First-principles data

[PBE+D3(BJ)] CuBiSCl2 (Cmcm), -2% uniaxial strain along [100]: volume = 21.2 Å³/atom [measured: unstrained CuBiSCl2 (Cmcm): volume = 21.81 Å³/atom (diffraction)]
[PBEsol+D3(BJ)] tetragonal GeO2 (I-4m2, tetragonal): electron effective mass = 0.51 m_e
[HSE06@PBE] tetragonal As2CdSi (I-42d, tetragonal), at the lattice parameters of ZnSiAs2: theoretical smallest direct gap = 1.854 eV [measured: unstrained As2CdSi (chalcopyrite, I-42d): band gap = 1.6 eV (298 K)]
[MACE-MPA-0 (machine-learned potential)] rhombohedral Cr3MnNbTa (R3m, rhombohedral): shear modulus (Hill average) = 64.59 GPa, Young's modulus (Hill average) = 176.3 GPa, elastic constant C11 = 315.9 GPa, elastic constant C12 = 175.1 GPa, elastic constant C13 = 165.5 GPa, elastic constant C33 = 306.4 GPa
[PET-OMat-S (machine-learned potential)] cubic CNb, +2.25% biaxial (001) strain at constant perpendicular cell length (remark: without LO-TO splitting): highest zone-center phonon = 481 cm-1 [measured: unstrained CNb (Fm-3m): zone-centre TO phonon = 17 THz (zone-centre optical mode, TO and LO not distinguished)]
[DFT (PBEsol)] monoclinic O6Si2Sn (C2, monoclinic), under biaxial strain of +2.4% in the (100) plane: electron effective mass = 0.58 m_e
[DFT (PBEsol)] rock salt ClLi (Fm-3m, cubic), under biaxial strain of +2% in the (111) plane: lattice constant a = 5.111 Å, density = 2.111 g/cm³, mean distance to the nearest neighbour = 2.555 Å, shortest distance from Cl to its first shell of neighbours = 2.555 Å, longest distance from Cl to its first shell of neighbours = 2.555 Å, strain normal to the (111) plane = -1.070 % [measured: unstrained ClLi (Fm-3m): density = 2.1 g/cm³ (298 K); unstrained ClLi (rock-salt, Fm-3m): a = 5.14 Å (323 K, salt in PDMS foam, dry N2, partly dehydrated, in situ XRD)]
[PET-OMAD-S (machine-learned potential)] cubic La4Sb3 (I-43d, cubic), -1.6% [111] uniaxial strain: energy relative to the unstrained cell = 1.183 meV/atom, uniaxial stress, positive in tension = -0.716 GPa